Computed values

[DFT (PBE)] scandium indium nitride Sc7InN8 (space group C2/m, #12), -1% biaxial strain in the (010) plane: volume per atom = 11.5 Å³ per atom
[CHGNet 0.3.0 (machine-learned potential)] lead titanium tin oxide Pb2TiSnO6 (space group Fm-3m, #225), +1% uniaxial strain along [001]: volume per atom = 13.3 Å³ per atom
[DFT (PBE)] W3Nb intermetallic (space group P2/m, #10): volume per atom = 16.5 Å³ per atom
[DFT (PBEsol)] barium aluminum zirconium oxide BaAl2ZrO6 (space group P4/mmm, #123), at 2.5 GPa: volume per atom = 10.3 Å³ per atom
[vdW-DF-cx] LaYAl2O6 (space group R32): volume per atom = 10.6 Å³ per atom
[rev-vdW-DF2] rock salt TiN (space group Fm-3m, #225): volume per atom = 9.5 Å³ per atom; vs observed: volume 9.49 Å³/atom (diffraction)
[r²SCAN+SOC] CaPb2 (space group P63/mmc), -3% biaxial strain in the (0001) plane: volume per atom = 32.6 Å³ per atom
[DFT-LDA] Ti2RuNiSi2 (space group R-3m): volume per atom = 14.8 Å³ per atom
[DFT (PBEsol)] InGaPAs (space group P3m1), +1% biaxial strain in the (11-20) plane: volume per atom = 24.3 Å³ per atom
[PET-OMat-S (machine-learned potential)] W2Al (space group P42/mnm), +1% biaxial strain in the (110) plane: volume per atom = 15.7 Å³ per atom
[MACE-MPA-0 (machine-learned potential)] Ag2TaAsO6 (space group R-3): volume per atom = 11.5 Å³ per atom
[DFT (PBEsol)] InGa3As3Sb (space group Cm, #8), +1.5% uniaxial strain along [001]: volume per atom = 25.8 Å³ per atom
[PBE+D3(BJ)] lanthanum silver oxide LaAgO2 (space group R-3m, #166): volume per atom = 19.6 Å³ per atom
[DFT (PBEsol)] lanthanum gallium aluminum oxide La2GaAlO6 (space group P4/mmm, #123): volume per atom = 11.2 Å³ per atom
[DFT (PBEsol)] titanium platinum silicide TiPt3Si4 (space group Pm, #6), -0.75% biaxial strain in the (001) plane: volume per atom = 14.9 Å³ per atom
[vdW-DF-C09] ruthenium palladium nickel silicide RuPdNiSi6 (space group P3m1, #156): volume per atom = 14.8 Å³ per atom